Y4IrS3 (Cmmm)
functional: SevenNet-0 (machine-learned potential)
remark: without LO-TO splitting
highest Γ-point phonon frequency: 260 cm-1

Y6Fe4AgAu (I4/mmm)
functional: HSEsol
remark: doubtful: it relaxed to a cell whose proportions differ from the given one's by over 8%
atomic volume: 22.3 A^3/atom

monoclinic Sr2CdO2I2 (C2/m)
functional: PBEsol
formation energy per atom: -2.02 eV/atom

orthorhombic yttrium monoaluminate, +2% biaxial strain in the (100) plane
functional: LMBJ
calculated electronic band gap: 6.63 eV

trigonal Sn2WSe4Te2 (P3m1)
functional: rev-vdW-DF2
formation energy per atom: -0.07 eV/atom

CeLi2Zn3 (P6/mmm)
functional: MACE-MPA-0 (machine-learned potential)
remark: without LO-TO splitting
highest Γ-point phonon frequency: 408 cm-1

orthorhombic TiTaCo4Pt2 (Pmm2)
functional: PBEsol
lowest Γ-point phonon frequency excluding acoustic modes (imaginary reported as negative): 108.1 cm-1

orthorhombic Pd6AlSb (Cmmm)
functional: r2SCAN
atomic volume: 15.3 A^3/atom

orthorhombic ordered In0.6Al0.4Sb0.4As0.6 (Imm2), +3% biaxial strain in the (010) plane
functional: r2SCAN
distance from arsenic to the furthest atom in its first coordination sphere: 2.702 Å
strain perpendicular to the (010) plane: -1.700 %

cubic NiGe (nickel monogermanide) (P2_13), +2% uniaxial strain along [111]
functional: PET-MAD-S 1.6 (machine-learned potential)
atomic volume: 13.0 A^3/atom
lab value: unstrained NiGe (Pnma): volume = 13.40 Å³/atom (diffraction)

HfW2O8 (P-3m1)
functional: HSE06+D3
calculated E_g^dir: 5.321 eV

orthorhombic SrMoO3 (strontium molybdenum trioxide) (Imma), +6.75% shear strain between [100] and [001]
functional: HSE06
calculated electronic band gap: 0.00 eV

rhombohedral PdCu2Zn2 (R-3m)
functional: PET-OMat-S (machine-learned potential)
atomic volume: 13.4 A^3/atom

hexagonal YZr8 (P6/mmm), on the lattice of ScZr8
functional: r2SCAN
density of states N(E) averaged over approximately E_F ± 0.2 eV: 0.628 states/eV per atom

tetragonal Ti2Rh (I4/mmm), -3% uniaxial strain along [001]
functional: PBEsol
density of states N(E) averaged over approximately E_F ± 0.2 eV: 0.523 states/eV per atom
mean magnitude of the group velocity on the Fermi surface: 3.867 10⁵ m/s
strain-induced change in total energy: 7.894 meV atom⁻¹
axial stress under uniaxial loading (tensile positive): -5.792 GPa

triclinic C8H6N2O2Se4 (P-1), +1.6% biaxial strain in the (100) plane
functional: LDA
hole effective mass (harmonic mean over directions): 0.465 m0

copper(II) aluminate spinel, at 6 GPa
functional: r2SCAN
atomic volume: 9.1 A^3/atom
lab value: CuAl2O4 (Fd-3m) at ambient pressure: volume = 9.33 Å³/atom (diffraction)

tetragonal Ba2Al2O5 (P4/mmm), on the lattice of Ba2Sc2O5
functional: r2SCAN
electron effective mass: 0.35 m0

YSc4GaN6 (P2/m), +4.5% uniaxial strain along [100]
functional: PBEsol
remark: doubtful: the gap is so narrow that the bands may be inverted
electron effective mass: 0.18 m0

Co2Ga2Ge (P-3m1)
functional: r2SCAN
atomic volume: 13.3 A^3/atom

tetragonal Sr2Pd3ZnGa4 (P-4m2)
functional: HSE06
density of states N(E) averaged over approximately E_F ± 0.2 eV: 0.443 states/eV per atom

Pt2ZnGe2 (P-3m1), at 6 GPa
functional: mTASK
density of states N(E) averaged over approximately E_F ± 0.2 eV: 0.346 states/eV per atom

orthorhombic SbSeI (antimony selenide iodide) (Pnma), +0.75% biaxial strain in the (001) plane
functional: HSE06@PBE
calculated electronic band gap: 1.99 eV
lab value: unstrained SbSeI (Pnma): optical gap = 1.66 eV (single crystal, 300 K, optical transmission)

orthorhombic RuFeZn4 (Pmmm)
functional: SevenNet-0 (machine-learned potential)
formation energy per atom: 0.02 eV/atom

orthorhombic HfV2C2 (Immm), on the lattice of TiV2C2
functional: MS-B86bl
density of states N(E) averaged over approximately E_F ± 0.2 eV: 0.343 states/eV per atom

monoclinic AuPO2 (Pm)
functional: rev-vdW-DF2
formation energy per atom: -1.18 eV/atom

Cd2Sn2SiO8 (C2/m), at 5 GPa
functional: r2SCAN
distance from tin to the furthest atom in its first coordination sphere: 2.265 Å
volume change: -4.547 %

tetragonal Nb5Se4 (I4/m), +1% biaxial strain in the (110) plane
functional: r2SCAN
atomic volume: 19.2 A^3/atom

cubic VPt7 (Fm-3m), at 2 GPa
functional: PBEsol
density of states N(E) averaged over approximately E_F ± 0.2 eV: 1.398 states/eV per atom
spin polarization around the Fermi energy: 27.55 %
largest on-site spin moment: 1.212 μB

tetragonal HfTa2N (P4/nmm)
functional: PBEsol
elastic stiffness constant C33: 360.5 GPa
elastic stiffness constant C44: 86.97 GPa
ν (Hill average): 0.340
v_L (polycrystal): 4.657 km s⁻¹
transverse sound velocity v_t of the polycrystalline aggregate: 2.294 km s⁻¹
Debye temperature from elastic constants: 312.2 K

ScIrSi3 (I4mm)
functional: PET-OMat-S (machine-learned potential)
isotropic shear modulus μ (Hill approximation): 32.67 GPa
VRH-averaged elastic modulus E: 90.33 GPa
elastic stiffness constant C11: 143.2 GPa
elastic stiffness constant C12: 118.3 GPa
elastic stiffness constant C13: 102.7 GPa
elastic stiffness constant C33: 241.3 GPa

cubic CoAuAl (F-43m)
functional: EAM (force field)
remark: not the ground state
atomic volume: 17.3 A^3/atom